Simulation summary

PBEsol run on perovskite GeO3Zn [Pnma] finished: formation energy per atom = -1.60 eV per atom
HSE06 run on TaFe2Al [P4/mmm] finished: computed E_gap (HOMO-LUMO) = 0.000 eV
LDA run on Al2B3GaN6 [P31m] finished: CBM effective mass = 0.69 m_e
HSE06+D3 run on BiScTe3 [R3m] finished: computed direct gap Eg,dir = 1.447 eV
PET-OMat-S (machine-learned potential) run on SbSiTe2Y4 [P2/m] finished: bulk modulus B0 = 58 GPa
rev-vdW-DF2 run on PtS4Ti [P-3m1], neutral vacant Pt site, 24-atom cell finished: mean outward displacement of first-shell atoms from the defect site = -0.119 angstrom, largest atomic shift in the host crystal = 0.632 angstrom
r²SCAN+rVV10 run on ScIr2Ga4 [R-3m], Sn substituting for Ga (10-fold site), 1 in 16 finished: substitution energy = 0.62 eV
HSE06 run on Ga7P3As4 [R3m] finished: computed width of the largest electronic gap close to EF = 1.715 eV, computed E_gap (HOMO-LUMO) = 1.715 eV
SevenNet-0 (machine-learned potential) run on LuMoN3 [R3c] finished: atomic volume = 12.8 Å³/atom
HSE06 run on NaCdAs [Pnma] (remark: doubtful: it includes the strain energy of another functional's geometry) finished: formation energy per atom = -0.47 eV per atom
r²SCAN run on AsBiPSbSc4 [Imma] finished: computed VBM–CBM gap = 0.00 eV
r²SCAN run on CoGeHf (001) surface [Pnma], 10.7 Å film finished: density of states N(E) averaged over approximately EF ± 0.2 eV = 0.849 states/eV per atom
HISS run on BaBi2F12 [P-1], sheet, 2 layers finished: computed direct gap Eg,dir = 5.920 eV, hole eff. mass (directional harmonic avg.) = 5.369 m_e
HSE06 run on Cs2KRhCl6 [Fm-3m], (110) surface, 14.9 Å film finished: computed direct gap Eg,dir = 3.113 eV
PET-OMAD-S (machine-learned potential) run on Ag4Zn2Ga5 [C2/m] finished: formation energy per atom = -0.03 eV per atom
LDA run on Cu2Pd5Sb [Fmmm], Zn dopant on a Cu site, 1 in 8 (remark: doubtful: it includes the strain energy of another functional's geometry) finished: substitution energy = -1.35 eV
HSE06 run on Ag9Al2Sn [P4/mmm], neutral Ag vacancy (site 2 of 4), 24-atom cell, from the pure elements (remark: doubtful: it includes the strain energy of another functional's geometry) finished: E_form = 0.80 eV
rev-vdW-DF2 run on BaCu2In (11-20) surface [R-3m], 4.5 Å film finished: workfunction = 3.25 eV
PBEsol run on InNa3O8P2 [C2/m], Si dopant on a P site, 1 in 8 finished: net μ_spin per cell = 0.999 μ_B, maximum spin magnetic moment on a single atom = 0.371 μ_B
HSE06 run on Al5Se8, (001) slab, about 10 Å thick, with S for the outermost Se finished: computed VBM–CBM gap = 0.00 eV
HSE06 run on ilmenite-type O3SnZn [R-3] finished: computed width of the largest electronic gap close to EF = 3.420 eV, computed E_gap (HOMO-LUMO) = 3.420 eV [observed: band gap 3.7 eV (powder, optical absorption)]
BEEF-vdW run on CoPt (11-20) surface [R3m], 4.0 Å film (remark: doubtful: it includes the strain energy of another functional's geometry) finished: surface energy per unit area = 1.98 J m⁻²
PBEsol run on ZrMo4 [I4/m] finished: density of states N(E) averaged over approximately EF ± 0.2 eV = 0.570 states/eV per atom
HSEsol run on In2N3Sc (010) surface [Immm], 7.0 Å film finished: VBM depth below vacuum = 4.60 eV